DFT-r2SCAN predicts that ordered Hf₀.₂₅Ti₀.₇₅N (C2/m) (ε_biax = -3% in the (100) plane) (remark: doubtful) has an E_strained − E_unstrained of 32.82 meV per atom.
PBE+D3(BJ) predicts that mercuric fluorosilicate (P4/mmm) has a near-Fermi-level density of states (DOS, window half-width ≈ 0.2 eV) of 0.088 states/eV per atom.
HSEsol gives ordered WS₀.₅Se₁.₅ (P6̄m2) a calculated minimum direct band gap of 1.460 eV.
revPBE predicts that Cd₃S₅TeZn₃ (P3m1) has a calculated minimum direct band gap of 0.368 eV.
DFT (LDA) gives gadolinium orthoaluminate (P3m1) (cell parameters taken from GdScO₃) a mean NN distance of 2.020 Å and a ⟨d⟩ from the Al site to its 4 NNs of 1.970 Å.
SevenNet-l3i5 (machine-learned potential) gives HfTi4N5 (C2/m) a bulk modulus B0 of 282 GPa.
GFN1-xTB (tight binding) predicts that ordered MoS₁.₇₅Se₀.₂₅ (Cm) (ε_biax = +0.8% in the (100) plane) (remark: doubtful: it relaxed to a cell whose proportions differ from the given one's by over 8%) has an E_strained − E_unstrained of 1.315 meV per atom and an average of the two in-plane principal stresses (tension taken as positive) of 1.422 GPa.
DFT-PBE predicts that As₇Ga₃In₄ (R3m) (14% unlike-species pairs, R3m ordering) has a cell volume per atom of 27.1 Å3/atom.
PBE+D3(BJ) gives 1T-HfS2 (P-3m1) a cell volume per atom of 21.6 Å3/atom.
MACE-MPA-0 (machine-learned potential) predicts that FeMnNb₂ (P4/mmm) has a cell volume per atom of 14.4 Å3/atom.
PET-OMat-S (machine-learned potential) predicts that CoPd₃Si₈ (R3̄m) (remark: doubtful: it relaxed to a cell whose proportions differ from the given one's by over 8%) has a bulk modulus B0 of 132 GPa.
DFT-PBE predicts that Sr2TiMnO6 (Fm-3m) (+5.4% shear strain between [001] and [110]) has a highest spin magnetic moment among all atomic sites of 2.287 μ_B.
DFT-r2SCAN gives MoNTa (P4/nmm) (remark: doubtful: it includes the strain energy of another functional's geometry) a ΔEf of -0.89 eV per atom.
GFN1-xTB (tight binding) gives B4N3P (Cm) a direction-averaged hole mass mh (harmonic mean) of 0.545 m₀, a modulus of rigidity (Hill average) of 234.1 GPa, a VRH Young's modulus of 552.3 GPa, a Poisson's ratio νH in the Hill approximation of 0.179 and a hardness (Vickers, empirical estimate) of 35.35 GPa.
DFT-PBE gives wurtzite boron monophosphide (P6₃mc) (ε_biax = +2% in the (0001) plane) an E_strained − E_unstrained of 12.69 meV per atom and an average of the two in-plane principal stresses (tension taken as positive) of 8.365 GPa.
DFT (LDA) predicts that ordered Zr₀.₅Ti₀.₅Si (Pmn2₁) (ε_biax = +1% in the (001) plane) has a near-Fermi-level density of states (DOS, window half-width ≈ 0.2 eV) of 0.292 states/eV per atom.
PBE0@PBE gives Au₃KS₂ (C2/m) a calculated bandgap of 2.74 eV.
PBE+D3+SOC gives Al₃AsGa₃P₅ (P1) a calculated minimum direct band gap of 1.636 eV.
PET-OMat-S (machine-learned potential) predicts that RuNbN2 (P2/m) (remark: without LO-TO splitting) has a highest-frequency Γ mode without LO–TO splitting of 538 cm^-1.
DFT-PBEsol gives a freestanding sheet of germanium monoselenide a unit cell dimension a of 3.941 Å, a b-axis length of 4.054 Å, a mean NN distance of 2.506 Å and a vertical height h between the lowest and highest atoms of 2.649 Å.
LDA (VWN) gives AgTi (Pm3̄m) (cell parameters taken from MgAg) a calculated bandgap of 0.00 eV.
GFN1-xTB (tight binding) predicts that Mo₃S₆Se₂W (Cm) (ε_biax = +3% in the (100) plane) (remark: doubtful: it relaxed to a cell whose proportions differ from the given one's by over 8%) has an electron effective mass m* of 0.82 m₀.
DFT-PBE predicts that ordered Ge₁.₅Si₁.₅N₄ (P31c) has a calculated minimum direct band gap of 3.769 eV.
PET-OMat-S (machine-learned potential) predicts that Si₆TaW₂ (C222) has a bulk modulus B0 of 203 GPa.
DFT-PBE gives Si₃W₂ (Fmmm) a cell volume per atom of 14.8 Å3/atom.
DFT (LDA) predicts that tungsten(IV) selenide (P6₃/mmc) (cell parameters taken from WS₂) has a calculated minimum direct band gap of 1.215 eV. Experimentally, unstrained WSe2 (P63/mmc) has a smallest direct gap of 1.62 eV (300 K, piezoreflectance).
rSCAN predicts that zinc difluoride (Fm3̄m) has a calculated minimum direct band gap of 4.899 eV. In the lab, ZnF2 (P42/mnm) shows a band gap of 7.0 eV.
DFT-PBEsol predicts that Sr2MnFeO6 (Fm-3m) (at 2.5 GPa) has a magnetic moment per atom of 0.69 μ_B/atom.
DFT-PBEsol predicts that Na₂NbO₆Ta (P4/mmm) (ε_biax = -3% in the (001) plane) has a lattice strain perpendicular to the (001) planes of 1.050 %.
r2SCAN+D3(BJ) gives CdCuS₂ (P3m1) a near-Fermi-level density of states (DOS, window half-width ≈ 0.2 eV) of 0.516 states/eV per atom.
DFT (LDA) gives ScAl3N4 (P3m1) (at 8 GPa) a direction-averaged hole mass mh (harmonic mean) of 1.261 m₀.
DFT-PBE predicts that HfZrN2 (P4/nmm) (-1% biaxial strain in the (001) plane) has a unit cell dimension a of 3.195 Å, a unit-cell parameter c of 9.181 Å, a calculated density of 10.55 g/cc, a mean NN distance of 2.256 Å, a minimum first-shell distance around Hf of 2.253 Å and a largest Hf–ligand distance in the first coordination shell of 2.277 Å.